Simulation summary

Within r2SCAN+U, potassium thallium tungsten fluoride (KTl2WF6) in P21/c is found to have a magnitude of the W spin magnetic moment with spin-orbit coupling of 1.49 μB and a net μ_spin (SOC) of 2.96 μB per formula unit.
Within r2SCAN+rVV10, NaBiHgCl6 in P-31c is found to have an electric field gradient (EFG) Vzz at sodium nuclei of 0.057 ×10²¹ V/m², a Na quadrupolar asymmetry parameter ηQ of 0.00, a magnitude of CQ(Na) of 0.142 MHz, a max. NQR freq. (Na) of 0.071 MHz, an electric field gradient (EFG) Vzz at bismuth nuclei of 3.70 ×10²¹ V/m² and a Bi quadrupolar asymmetry parameter ηQ of 0.00.
Within r²SCAN, strontium magnesium zinc oxide (SrMg30ZnO32) in P4/mmm is found to have a m*_DOS (electrons) of 0.36 m_e, a conduction band effective density of states Nc at 300 K of 5.5e+18 per cm³, a splitting between the lowest and second-lowest conduction bands of 2.39 eV, an effective mass of a hole (m*h) of 1.9 m_e, a density of states effective mass of holes of 5.8 m_e and an effective density of states at the valence band edge at 300 K of 3.5e+20 per cm³.
Within r²SCAN, Nb6VRu5 in Cmmm is found to have a mean Bader charge on niobium atoms of 0.96 e, a mean Bader charge on vanadium atoms of 0.32 e and a mean Bader charge on ruthenium atoms of -1.21 e.
Within r2SCAN+U, potassium neptunium fluoride (KNpF6) in P-31c is found to have an average volume per atom of 20.1 Å3/atom.
Within r²SCAN, intermetallic BaGa2Al2 in I4/mmm is found to have a D(EF) of 0.29 per eV per atom.
Within r²SCAN, Ba8PdPt2In in P2/m is found to have a number of 5s electrons per indium atom in filled states of 1.8, an occupied In 5s band center relative to the Fermi level of -5.11 eV, a number of 5p electrons per indium atom in filled states of 3.2 and an occupied In 5p band center relative to the Fermi level of -0.83 eV.
Within r²SCAN, Pd8Si2As in C2/m is found to have an average volume per atom of 14.7 Å3/atom.
Within r²SCAN, La4Y5 in I4/mmm is found to have an Y–Y nearest-neighbor distance of 3.55 Å, a La–La nearest-neighbor distance of 3.61 Å and a minimum La–Y interatomic distance of 3.68 Å.
intermetallic Pt3CuZn2 in P4/mmm was studied in r²SCAN, where its absorption cross section per unit volume of a small sphere in water from 400 to 700 nm equals 18 μm²/μm³ and its absorption cross section per unit volume of a small sphere in water from 700 to 1350 nm equals 5.8 μm²/μm³.
intermetallic Ca3In2Sn in Cmmm was studied in r²SCAN, where its number of 5p electrons per tin atom in filled states equals 3.7 and its occupied Sn 5p band center relative to the Fermi level equals -1.85 eV.
intermetallic Sc3Ni8Bi in P3m1 was studied in r²SCAN, where its mean Bader charge on scandium atoms equals 1.53 e, its mean Bader charge on nickel atoms equals -0.56 e and its mean Bader charge on bismuth atoms equals -0.15 e.
Within r²SCAN, intermetallic VW4Mo in P-3m1 is found to have a real part ε1 of the complex permittivity for 633 nm light of -0.65 and an ε″(633 nm) of 25.
Fe2SiO4 (ferrous orthosilicate) in R-3 was studied in r2SCAN+U, where its B/G ratio equals 3.05, its longitudinal wave speed cL equals 7.73 km/s, its speed of sound (transverse waves) equals 3.69 km/s, its average acoustic velocity equals 4.15 km/s, its Debye temperature TD equals 574 K and its minimum lattice thermal conductivity κ_min equals 1.8 W/m·K. Experiment gives Fe2SiO4 (Pnma) a transverse speed of sound of 3.402 km/s (295 K, Voigt-Reuss-Hill average of measured elastic constants), a mean speed of sound of 3.786 km/s (measured elastic constants) and a Debye temperature of 511 K (300 K, from elastic constants, derived from measured elastic moduli at T). Experiment gives Fe2SiO4 (fayalite, Pnma) a longitudinal speed of sound of 6.64 km/s (298 K, Voigt-Reuss-Hill average).
intermetallic Sc4Rh2ZnGa in R-3m was studied in r²SCAN, where its average volume per atom equals 17.6 Å3/atom.
Within r²SCAN, intermetallic La3Ni4Zn7 in C2/m is found to have a hyperbolic bandwidth of 0.00 eV and a mean imaginary dielectric constant ε₂ due to interband transitions at wavelengths of 800 to 2500 nm of 45.
intermetallic Ti6Fe7Al16 in Fm-3m was studied in r²SCAN, where its average volume per atom equals 14.4 Å3/atom.
intermetallic Mn4Co3Rh in I4/mmm was studied in r²SCAN, where its minimum Mn–Co interatomic distance equals 2.48 Å and its minimum Mn–Rh interatomic distance equals 2.53 Å.
ThCo2As2 in P4/nmm was studied in r²SCAN, where its G equals 80.7 GPa, its Young's modulus (Y) equals 207 GPa, its Poisson's ratio equals 0.28, its volumetric mass density equals 10.2 g/cc, its incompressibility K equals 158 GPa and its AU equals 0.10.
Nb5Pd4P4 in I4/m was studied in r²SCAN, where its elastic constant C16 equals 4.2 GPa.
HfTl2Br5Cl in I4mm was studied in r2SCAN+rVV10, where its number of 6s electrons per thallium atom in filled states equals 2.0, its occupied Tl 6s band center relative to the valence band maximum equals -3.47 eV, its number of 6p electrons per thallium atom in filled states equals 0.7, its number of 5d electrons per hafnium atom in filled states equals 2.5, its number of 4p electrons per bromine atom in filled states equals 5.3 and its occupied Br 4p band center relative to the valence band maximum equals -1.54 eV.
Within r²SCAN, LiCrHfSe4 in P2/m is found to have a m*_DOS (electrons) of 1.8 m_e, a conduction band effective density of states Nc at 300 K of 5.9e+19 per cm³, a gap to the next-higher conduction band in the same spin channel of 0.04 eV, an effective mass of a hole (m*h) of 0.50 m_e, a density of states effective mass of holes of 0.96 m_e and an effective density of states at the valence band edge at 300 K of 2.4e+19 per cm³.
Within r2SCAN+U shifted to the HSE06 gap, Ni2V2O7 in C2/m is found to have a direct absorption onset at α = 1 μm⁻¹ of 3.35 eV, a calculated absorption onset relative to the band gap of 0.12 eV, a direct absorption onset at α = 10 μm⁻¹ of 3.39 eV, a direct absorption coefficient at 589 nm of 0.00 per μm and an ideal solar cell efficiency η (thickness L = 0.5 μm, direct absorption) of 1.9 %.
Within HSE06, Na3SiS3 in P21/c is found to have a calculated smallest valence-to-conduction band separation at the same k-point of 4.08 eV and a calculated energy gap including spin-orbit interaction of 3.95 eV.
Within r²SCAN, SrCu2(BO3)2 (SCBO) in I-42m is found to have a maximum spin moment within an atomic sphere of 0.65 μB, an avg. spin splitting (VBM − 1 eV to VBM) of 0.006 eV and an average spin splitting within 1 eV above the conduction band minimum of 0.001 eV.
Within r²SCAN, Sr2Zn4In3Al in P-4m2 is found to have an ε2^inter(3 eV) of 15 and an ε2^inter(5 eV) of 4.0.
Within r2SCAN+rVV10, rubidium potassium protactinium sulfide (RbK2PaS4) in P2/m is found to have a me* of 9.10 m_e.
magnesium zinc sulfide (MgZn2S3) in Cmc21 was studied in GW (G₀W₀@r2SCAN), where its calculated energy band gap equals 4.33 eV.
Within r²SCAN, Zr5AgIn4 in P4/mmm is found to have a G of 51.5 GPa, a Young's modulus (Y) of 132 GPa, a Poisson's ratio of 0.28, a volumetric mass density of 7.91 g/cc, an incompressibility K of 102 GPa and an AU of 0.66.
type-I clathrate Sn in Pm-3n was studied in r²SCAN, where its average volume per atom equals 39.8 Å3/atom. As measured, Sn (I41/amd) has a volume of 27.05 Å³/atom (diffraction).
Within r2SCAN+rVV10, MnCu2GeTe4 in I-42m is found to have a maximum spin moment within an atomic sphere of 4.32 μB.
Hf6BSb2 in P-62m was studied in r²SCAN, where its R at λ = 450 nm equals 45 %, its R at λ = 550 nm equals 53 %, its R at λ = 633 nm equals 55 % and its R at λ = 650 nm equals 55 %.